Hf5Hg3N3 in P3m1, #156 by r2SCAN meta-GGA => volumetric mass density 14.43 g/cm3, decomposition energy (negative if stable) 36 meV/atom, E_coh per atom 5.42 eV atom⁻¹, DOS at the Fermi level 0.43 per eV per atom
Li2TiN2 in P-3m1 by r2SCAN+D4 => compression modulus 142 GPa
Zr36Ni11BiN12 in Pmm2, #25, (011) face, spin-unpolarized by r2SCAN meta-GGA => surface energy per unit area 1.88 J m⁻²
Li2BaTiSe4 in I-42m, #121, (100) face by r2SCAN+rVV10 => VBM depth below vacuum 6.37 eV
Tl3YO6 in Ia-3, ion: O, by: vacancy, directions: 3 by a search for hops corrected in HSE06 (with a learned potential, which alone relaxed some or all structures) (remark: here with no correction for the supercell's size) => HSE06 migration energy for three-dimensional vacancy-mediated O diffusion 0.76 eV
ordered Cd0.5Zn0.5P2 in C222_1, #20, (001) face by band alignment in G0W0 (on r2SCAN's bands) => G₀W₀ ionisation potential (IP) 5.27 eV, depth of the G0W0 conduction band minimum below the vacuum level at the most stable surface 3.27 eV
Hg4Zr8N7 in P-3m1, #164, (0001) face by r2SCAN meta-GGA => surface energy per unit area 0.36 J m⁻²
Ba3PdNb2O9 in P-3m1, #164 by r2SCAN meta-GGA => net magnetic moment μ 0.00 Bohr magnetons per atom
NbPt in P4/nmm, #129 by r2SCAN meta-GGA => mean atomic volume 16.5 A^3/atom
Y4Sc3S8 in I4/mmm, #139, neutral vacancy on the Sc sublattice (V_Sc), Sc-rich regime by r2SCAN meta-GGA => formation energy E_f 0.98 eV
AgBi2O4 in P4/ncc by r2SCAN meta-GGA => volumetric mass density 8.29 g/cm3, decomposition energy (negative if stable) 20 meV/atom, E_coh per atom 3.64 eV atom⁻¹
NaLiTlMgSbSe4 in P6_3mc, #186 by HSE06 hybrid DFT => calculated smallest direct gap 1.12 eV
LuAlTeS2 in R-3m, #166 by HSE06+D3 => mean atomic volume 25.5 A^3/atom
MgSiO3 in P-1, #2, (010) face by r2SCAN meta-GGA => VBM depth below vacuum 6.94 eV
CsZr4N5 in P-6m2, (0001) surface by r2SCAN+rVV10 => workfunction 2.33 eV
RhPtAs in P-62m, #189, (11-21) face, slab: large by learned potential, on a structure that it relaxed and DFT didn't => ΔE_O* (MLFF energy and relaxation, not DFT-relaxed) 1.38 eV, MLIP adsorption energy of OH at the MLIP-relaxed geometry, without DFT relaxation 0.38 eV, machine-learning force field (MLFF) ΔE_ads(O) − ΔE_ads(OH) after MLFF relaxation with no DFT refinement 1.00 eV
Zr21S8 in I4/m, #87, (130) face by r2SCAN meta-GGA => surface energy per unit area 1.62 J m⁻²
Hf18Si11N31 in P-62m, #189 by r2SCAN meta-GGA => ΔHf -1.48 eV atom⁻¹
Ni7MnO8 in Fm-3m by r2SCANh => ΔHf -1.54 eV atom⁻¹
KCuSe in Pnma, #62 by r2SCAN+rVV10 => mean atomic volume 26.3 A^3/atom; vs observed: KCuSe (P63/mmc): volume 24.06 Å³/atom (diffraction)
PmSmMgSiO6 in P2_1, #4 by r2SCAN meta-GGA => volumetric mass density 6.92 g/cm3, decomposition energy (negative if stable) 48 meV/atom
K2CaTiO4 in Pbcm, #57 by r2SCAN+rVV10 => mean atomic volume 13.7 A^3/atom
Ba8Sr8Y8Al5Si3O37N3 in P1, #1 by r2SCAN meta-GGA => net magnetic moment μ 0.00 Bohr magnetons per atom
NiCu12Ga3 in P63/mmc by r2SCAN meta-GGA => volumetric mass density 9.01 g/cm3, decomposition energy (negative if stable) 39 meV/atom, E_coh per atom 3.81 eV atom⁻¹, DOS at the Fermi level 0.33 per eV per atom
ZrVNi4 in F-43m, #216, (210) face by r2SCAN meta-GGA => surface energy per unit area 2.51 J m⁻²
ordered K0.5Na0.5Ba2IrO6 in P-1, #2 by HSE06 hybrid DFT => calculated band gap 0.81 eV
Mg11Ga18S36 in P1, #1 by r2SCAN meta-GGA => compression modulus 35 GPa
Rh4Al3Sn2 in I4/mmm, #139, (001) face by r2SCAN meta-GGA => workfunction 4.90 eV
Pt3Au in P-3m1, #164 by r2SCAN meta-GGA => ΔHf 0.03 eV atom⁻¹
Cu3Ta4O12 in Im-3, #204 by r2SCAN+U (remark: the magnetic order is undecided) => highest magnetic moment on any atom 0.27 μB, μ0M 0.05 T, absolute value of the spin polarization at EF 100 %, E(lowest non-FM order) − E(FM) 1 meV per magnetic atom
SiS2 in Pn-3m, B on Si's site by the study of a defect (r2SCAN, against HSE06's band edges) => dopant formation energy at mid-gap 0.93 eV
YNi2P2 in I4/mmm, #139 by r2SCAN meta-GGA => compression modulus 156 GPa